- CuAu-type NaBi, neutral Bi monovacancy (VBi), bismuth-rich, 32 atoms/cell: DFT (PBE) formation energy 0.75 eV
- zinc-blende SiGe [F-43m], (110) surface, 15.9 Å film, hydrogen-capped: WC ionization energy 4.41 eV
- tetragonal B2 Nb3(100) surface [P4/mbm], 12.4 Å thick film: DFT (PBEsol) work function 3.92 eV; vs expt.: B2 Nb3 (P4/mbm): work function 3.37 eV (298 K)
- tetragonal Ca1 Pb1 [P4/mmm]: DFT (PBEsol) density of states within about 0.4 eV of the Fermi level 0.449 states/eV per atom, Drude plasma energy (mean over directions) 6.252 eV, Drude plasma energy (in the basal plane) 7.237 eV, Drude plasma energy (along c) 3.536 eV, resistivity times mean free path, ρλ (mean over directions) 14.15 10⁻¹⁶ Ω m², resistivity times mean free path, ρλ (in the basal plane) 11.07 10⁻¹⁶ Ω m²
- tetragonal Cu1 O1 Rb1 [I4/mmm], substitutional Ag on the Cu site (AgCu), 1 in every 12 substituted: DFT (PBEsol) lattice constant a 9.466 Å, lattice constant c 5.788 Å, mean distance from the doped site to its 2 nearest neighbours 2.047 Å, change in volume per atom 0.896 %
- monoclinic ordered Sb2Se1.5Te1.5 [Pm], 2D sheet, 2 monolayers: PBE+D3(BJ) (remark: doubtful) electron affinity 4.81 eV
- As2 Br3 Cl3 I6 Sb2, 2D sheet: revPBE calculated band gap 2.83 eV
- orthorhombic ordered Sc0.6In0.4N [Immm]: B3LYP+D3(BJ) calculated widest gap near the Fermi level 2.698 eV, calculated gap between filled and empty levels 2.698 eV
- monoclinic NaNiO2(100) surface, 5.0 Å thick film: DFT (PBEsol) electron affinity 6.24 eV
- HfTiN2 [Pmmn]: r2SCAN+SOC calculated band gap 0.00 eV
- Co2Si [Pnma], (100) surface, 9.6 Å film: DFT (PBEsol) mean distance to the nearest neighbour 2.276 Å, distance between the film's outermost nuclei 8.766 Å, shortest distance between two atoms 2.216 Å
- α-Na2MoO4: r2SCAN meta-GGA volume 13.3 Å³ per atom; vs expt.: volume 13.50 Å³/atom (298 K, diffraction)
- cubic Ni1 S1(110) surface [Fm-3m], 13.2 Å thick film: DFT (PBEsol) work function 5.02 eV
- monoclinic Ge2 Sb2 Te5 [Cm], substitutional Al on the Ge site (AlGe) (site 2 of 2), 1 in every 8 substituted: DFT (PBEsol) lattice constant a 13.31 Å, lattice constant b 6.044 Å, lattice constant c 9.409 Å, mean distance from the doped site to its 6 nearest neighbours 2.867 Å, change in volume per atom -0.704 %
- monoclinic Mg1 O3 Sn2 [P2_1/m]: PBE0@PBE calculated smallest direct gap 3.407 eV
- monoclinic Nb1 O6 S2 Ta1 W2 [Cm]: r2SCAN meta-GGA calculated band gap 0.00 eV
- MgZnSSe [P3m1], neutral Se-on-S antisite (site 3 of 3), 48-atom cell, from the pure elements: MACE-MPA-0 (machine-learned potential) formation energy 0.08 eV
- rhombohedral ordered In0.5Ga0.5N [R-3m]: DFT (PBE) (remark: doubtful: it includes the strain energy of another functional's geometry) formation energy 0.22 eV per atom
- monoclinic Ga6 N5 P1 [Cm], substitutional C on the N site (CN) (site 3 of 5), 1 in every 10 substituted: r2SCAN meta-GGA calculated gap between filled and empty levels 0.000 eV
- cubic ordered Na0.75Li1.25Se [P-43m]: r2SCAN+D3(BJ) transverse speed of sound in a polycrystal 2.361 km/s, elastic Debye temperature 286.3 K
- Hf1 O4 W1, (010) slab, ~10 Å thick ({110} of the parent tetragonal lattice), outermost O replaced by Se: r2SCAN meta-GGA density of states within about 0.2 eV of the Fermi level 0.622 states/eV per atom
- rhombohedral Al1 Cu1(11-20) surface [R-3m], 9.6 Å thick film: MACE-MPA-0 (machine-learned potential) surface energy 1.08 J/m²
- In6Te5S, sheet: RPBE (remark: doubtful) electron affinity 3.56 eV
- monoclinic Al3 Ga1 In1 Sb5 [Cm]: r2SCAN meta-GGA (remark: doubtful) electron effective mass 0.17 electron masses
- Al4P2AsSb [Cm], (010) surface, 8.1 Å film: PBE+D3(BJ) electron affinity 4.06 eV
- GaAl2NP2 [I-4m2], (100) surface, 5.5 Å film: HSE06@PBE calculated band gap 0.93 eV
- monoclinic Pb2 S3 Se3 Sn2 [C2/m], 2D sheet, 2 monolayers: DFT-LDA work function 5.64 eV
- SiC [P-6m2]: PBE0@PBE calculated smallest direct gap 3.320 eV; vs expt.: SiC (cubic, F-43m): smallest direct gap 6.0 eV (300 K)
- monoclinic Bi1 Cl4 Li1 [C2/m], 2D sheet, 2 monolayers: PBE+D3(BJ) cleavage energy 0.19 J/m²
- ZrN [P63/mmc], neutral H interstitial, 36-atom cell: optB88-vdW density of states within about 0.4 eV of the Fermi level 0.262 states/eV per atom
- orthorhombic Al2 Ga1 P3 [Imm2]: PET-OMAD-S+D3(BJ) (machine-learned potential) volume 19.8 Å³ per atom
- Ga1 In3 S1 Se3, 2D sheet: r2SCAN meta-GGA (remark: doubtful) ionization energy 6.22 eV